DFT results

formula & space group & system & method & remark & E$_{vac}$ − E$_{CBM}$ [eV] & experiment \\
\hline
monoclinic ZrO2 & P21/c & (010) surface, 10.5 Å film & HSE06@PBE & - & 1.3 & ZrO2 (phase not stated): electron affinity = 2.5 eV \\
InScNP(11-20) & #160 & 7.5 Å thick & DFT (PBE) & - & 3.6 & - \\
Ga$_{2}$PAs(11-20) & #156 & 5.9 Å thick & revPBE & - & 4.3 & - \\
B4 magnesium monoxide(10-10) & - & 8.6 Å thick & hybrid DFT (HSE06) & - & 2.2 & MgO (Fm-3m): electron affinity = 1.2 eV \\
zinc blende tin monocarbide(110) & #216 & H-capped slab of thickness 3.6 Å & HSE06@PBE & - & 1.7 & - \\
WMo2S6 & - & sheet & hybrid DFT (HSE06) & - & 4.0 & - \\
ZrSn$_{3}$S$_{8}$ & #12 & 2D slab, layer count 1 & DFT (LDA) & - & 6.2 & - \\
gallium monosulfide & #166 & 2D slab, layer count 1 & HSE06@PBE & - & 3.5 & - \\
GaBSb$_{2}$(11-20) & #160 & 4.0 Å thick & DFT (PBEsol) & - & 4.2 & - \\
Mg$_{2}$ZnO$_{3}$(11-20) & #164 & 9.0 Å thick & DFT (r2SCAN) & - & 2.9 & - \\
InN & F-43m & (110) surface, 8.9 Å film & DFT (LDA) & - & 5.1 & InN (P63mc): electron affinity = 5.8 eV \\
LiBeAs(100) & #129 & 11.2 Å thick & DFT (PBE) & - & 2.9 & - \\
silicon(IV) oxide(100) & #141 & 3.5 Å thick & DFT (r2SCAN) & - & 2.6 & SiO2 (amorphous): electron affinity = 0.9 eV (300 K, approximate) \\
3R-WS2 & R3m & sheet, 4 layers & PBE+D3(BJ) & doubtful & 3.9 & - \\
cadmium monoxide & - & (110)-oriented film, ~9 Å thick, outermost Cd replaced by Ni & DFT (r2SCAN) & doubtful & 5.1 & - \\
MgCd2ZnTe4 & Cm & (010) surface, 11.5 Å film & DFT (PBE) & - & 3.8 & - \\
alpha-cristobalite GeO2 & P41212 & (100) surface, 5.0 Å film & HSE06@PBE & - & 4.4 & - \\
Al$_{5}$As$_{4}$Sb(100) & #119 & 8.2 Å thick & DFT (PBEsol) & - & 4.3 & - \\
rock salt calcium monoselenide(110) & - & 4.2 Å thick & revTPSS & - & 2.1 & CaSe (Fm-3m): electron affinity = 2.32 eV (temperature dependence of conductivity and thermionic emission) \\
diarsenic triselenide & - & neutral arsenic vacancy in a sheet, 30-atom host supercell & DFT (PBEsol) & doubtful & 4.7 & - \\
Be$_{3}$CdS$_{3}$Se(11-20) & #160 & 9.0 Å thick & DFT (r2SCAN) & - & 3.4 & - \\
Al$_{2}$AsP(010) & #26 & 20.4 Å thick & DFT (PBE) & - & 4.0 & - \\
Ge$_{4}$S$_{2}$SeTe & #6 & 2D slab, layer count 1 & HSE06@PBE & doubtful & 3.5 & - \\
indium monophosphide(110) & - & 4.2 Å thick & DFT (PBEsol) & - & 3.7 & electron affinity = 4.4 eV ((110) face, derived from the photoelectric threshold) \\